Computed values

formula; symmetry; functional; result; measured
F–Si(O)–Si–SH dimers at +1% strain; -; r2SCAN ΔSCF with a full core hole; shift in 2p binding energy of the Si atom on the right 0.51 eV; -
Si: the Si(001) surface with 2 Cl and 2 Ge added, structure 75acbb; -; PBEsol; ΔE vs. initial structure -0.80 eV; -
enargite Cu3AsS4; -; r²SCAN; E_form -0.28 eV/atom; formation enthalpy = -172.2 kJ/mol (powder, 298 K, EMF)
HfRe2; P63/mmc; PBE; E_form -0.39 eV/atom; -